Simulation summary

Crystal & Symmetry & Case & Method & Remark & Result & expt. \\
\hline
Zr$_2$AuGe$_2$ & P4/mbm, tetragonal & - & PET-OMat-S (machine-learned potential) & - & Hill shear modulus 51.92 GPa; E$_{VRH}$ 136.9 GPa; C$_{11}$ 156.3 GPa; C$_{12}$ 108.4 GPa; C$_{13}$ 105.3 GPa; C$_{33}$ 179.1 GPa & - \\
Pt$_7$Ni$_2$ & - & slab model of the (11$\bar{2}$0) surface, about 7 Å thick ({211} on the underlying cubic axes) & DFT-HSE06 & - & DOS near E$_F$ (about ±0.2 eV) 0.573 states/eV per atom; spin polarisation of the electronic states near the Fermi level -29.32 %; maximum local spin moment 1.498 Bohr magnetons & - \\
ε-Fe$_5$Al$_8$ & - & Zn replacing Al (11-fold site), 1 in 16 & DFT-r2SCAN & - & cell parameter a 8.775 Å; mean dopant-site bond length (CN = 11) 2.643 Å; lattice volume change on a per-atom basis -0.019 % & - \\
Mg$_3$Y$_3$IrCuZn & P3, trigonal & neutral interstitial O, 27-atom cell, from the pure elements & DFT-PBEsol & - & defect formation enthalpy ΔH$_f$ -4.4 eV & - \\
KZn2BO3Br2 & R32 & Cd substituting for Zn, 1 in 14 & DFT-HSE06 & - & calculated largest energy gap near the Fermi level 5.045 eV; calculated gap between the highest occupied and lowest unoccupied levels 5.045 eV & undoped KZn2BO3Br2 (R32): optical gap = 5.93 eV (UV absorption) \\
geikielite (MgTiO3) & R-3 & Cd substituting for Ti, 7.14% Cd & DFT-HSE06 & - & calculated largest energy gap near the Fermi level 3.341 eV; calculated gap between the highest occupied and lowest unoccupied levels 1.739 eV; total spin magnetic moment of the cell 2 Bohr magnetons; maximum local spin moment 0.442 Bohr magnetons & undoped MgTiO3 (R-3): band gap = 3.7 eV (298 K) \\
BiB$_2$O$_4$F & P3$_2$, trigonal & Ge replacing B (next to 1 F and 3 O), 1 in 6 & DFT-HSE06 & - & calculated largest energy gap near the Fermi level 1.705 eV; calculated gap between the highest occupied and lowest unoccupied levels 1.459 eV; total spin magnetic moment of the cell 1 Bohr magnetons; maximum local spin moment 0.148 Bohr magnetons & undoped BiB2O4F (P32): band gap = 4.43 eV (powder, 295 K, UV-Vis diffuse reflectance) \\
W$_2$S$_2$SeTe & Cm, monoclinic & 2D sheet, 2 layers & rev-vdW-DF2 & - & calculated minimum direct band gap 0.899 eV & - \\
NaGeBiTe$_3$(11$\bar{2}$0) surface & P3m1, trigonal & 10.8 Å film & DFT-HSE06 & - & average nearest-neighbor distance ⟨d$_{NN}$⟩ 2.876 Å; slab thickness d between the centres of the outermost atoms 8.950 Å; shortest nearest-neighbor distance 2.627 Å & - \\
CoNi$_2$Al$_4$ & C2/m, monoclinic & - & DFT-PBEsol & - & enthalpy of formation -0.5 eV atom⁻¹ & - \\
Zr$_2$WMoS$_8$ & Pm, monoclinic & - & r2SCAN+D3(BJ) & - & cell parameter a 5.899 Å; lattice constant b 3.328 Å; unit cell dimension c 12.30 Å & - \\
Ni$_2$CuAl$_5$ & R3m, rhombohedral & neutral Al-on-Ni antisite defect (6-fold site), 32-atom cell, from the pure elements & DFT-r2SCAN & - & defect formation enthalpy ΔH$_f$ 1.2 eV & - \\
BaNb4O6 & P4/mmm & Ca substituting for Ba, 1 in 4 & DFT (LDA) & doubtful: it includes the strain energy of another functional's geometry & substitutional energy 1.1 eV & - \\
Co2PtNi2 & I4/mmm & - & DFT-PBEsol & without LO-TO splitting & highest Γ-point phonon frequency 264 cm-1 & - \\
Mg$_3$ZnO$_4$ & P$\bar{4}$3m, cubic & N replacing O, 1 in 16 & MACE-MPA-0 (machine-learned potential) & - & substitutional energy 5.4 eV & - \\
Co$_3$GaAl$_3$ & R$\bar{3}$m, rhombohedral & - & DFT-PBEsol & - & cell parameter a 7.944 Å; unit cell dimension c 4.882 Å & - \\